Calculated properties

## Al2CoCu in P4/mmm
PBE results
remark: doubtful: it includes the strain energy of another functional's geometry
ΔHf: -0.41 eV/atom

## BiSb3SeTe5 in Cm, monoclinic, P_Te (site 2 of 5), substitution level 1/15
PBE+D3(BJ) results
calculated occupied-unoccupied gap: 0.000 eV

## ordered In0.6Ga0.2Al0.2P in R3m, rhombohedral, Pb_In (site 3 of 3), Pb doping level: 16.7%
PBEsol results
lattice parameter a: 4.039 Å
unit-cell edge length c: 50.56 Å
average distance from the dopant site to its 4 nearest neighbors: 2.715 Å
volume change per atom: 2.203 %

## antimony triselenide in Pnma, orthorhombic, two-dimensional crystal, 2L
LDA results
ionization energy: 5.20 eV
expt.: Sb2Se3 (orthorhombic, Pbnm setting, Pnma): ionisation energy 5.13 eV ((100) face, XPS valence band edge and secondary electron cut-off)

## Sb4Se3Te3 in C2/m, sheet, 2 layers
SCAN results
electron effective mass m*: 0.10 m₀

## ordered AlP0.25As0.5Sb0.25 in P3m1, trigonal, neutral V_As (site 1 of 2), 32-site supercell
TPSS results
calculated occupied-unoccupied gap: 0.000 eV

## Fe3Pt2Pd3Ni4 in P2/m, Mn substituting for Pt, 1 in 4
PBEsol results
mean density of states in a window of roughly ±0.4 eV centred on EF: 0.917 states/eV per atom
spin polarisation near the Fermi level: -45.69 %
net spin magnetic moment per cell: 30.23 μ_B
maximum spin magnetic moment on a single atom: 3.212 μ_B

## phenacite-type germanium nitride, (0001) slab, 4.7 Å thick film
PBE0@PBE results
ionization energy: 7.31 eV

## ordered BiSbSe1.5Te1.5 in P-1, triclinic
r²SCAN+D4 results
calculated occupied-unoccupied gap: 0.022 eV

## germanium diselenide in P-3m1, trigonal
r²SCAN+D3(BJ) results
volume: 22.8 Å³/atom

## zuktamrurite (iron diphosphide), (010) slab, 8.4 Å thick film
LAK results
remark: doubtful: it includes the strain energy of another functional's geometry
surface formation energy: 1.52 J m-2

## ordered CGe0.5Si2.5 in Cm, monoclinic, (010) slab, 14.2 Å thick film
LDA results
work function Φ: 4.69 eV

## AlNbN2 in R-3m, rhombohedral, (11-20) slab, 7.2 Å thick film
r2SCAN results
mean nearest-neighbour (NN) spacing: 2.000 Å
film thickness (nucleus to nucleus): 5.802 Å
minimum nearest-neighbour distance: 1.910 Å

## TiTaRuCo in P4mm, tetragonal, (110) slab, 8.7 Å thick film
PBE results
mean density of states in a window of roughly ±0.2 eV centred on EF: 0.842 states/eV per atom
spin polarisation near the Fermi level: 22.67 %
maximum spin magnetic moment on a single atom: 1.160 μ_B

## MgCd2Zn2Te5 in R3m, (11-20) surface, 8.9 Å film
r2SCAN results
mean nearest-neighbour (NN) spacing: 2.679 Å
film thickness (nucleus to nucleus): 7.541 Å
minimum nearest-neighbour distance: 2.587 Å

## wurtzite CdS in P63mc, (11-20) surface, 10.3 Å film
HSE06 results
ionization energy: 6.69 eV
expt.: CdS (P63mc): ionisation energy 7.26 eV (photoemission)